With r2SCAN, we obtain for NbRh$_{2}$Pt (No. 123) a shear modulus of elasticity of 142 GPa, a modulus of elasticity of 365 GPa, a negative ratio of transverse to axial strain of 0.28, a theoretical density of 13.8 g/cm³, a bulk modulus of 276 GPa and a Ranganathan–Ostoja-Starzewski anisotropy index of 0.24. With r2SCAN, we obtain for FeRh$_{4}$Zn$_{3}$ (No. 47) a shear modulus of elasticity of 85.5 GPa, a modulus of elasticity of 224 GPa, a negative ratio of transverse to axial strain of 0.31, a theoretical density of 10.3 g/cm³, a bulk modulus of 199 GPa and a Ranganathan–Ostoja-Starzewski anisotropy index of 0.62. With r2SCAN, we obtain for YHfGa6 (P4/mmm) a shear modulus of elasticity of 38.5 GPa, a modulus of elasticity of 101 GPa, a negative ratio of transverse to axial strain of 0.31, a theoretical density of 7.95 g/cm³, a bulk modulus of 87.9 GPa and a Ranganathan–Ostoja-Starzewski anisotropy index of 0.05. In experiments on In2Se3 (beta' (monoclinic, layered), C2/m), the bulk modulus is 41.7 GPa (powder, synchrotron XRD in diamond anvil cell). In experiments on In2Se3 (phase not stated), the density is 5.67 g/cm³ (300 K). With r²SCAN+rVV10, we obtain for In$_{2}$Se$_{3}$ (indium sesquiselenide) (No. 148) a shear modulus of elasticity of 20.8 GPa, a modulus of elasticity of 54.7 GPa, a negative ratio of transverse to axial strain of 0.31, a theoretical density of 5.95 g/cm³, a bulk modulus of 48.4 GPa and a Ranganathan–Ostoja-Starzewski anisotropy index of 0.61.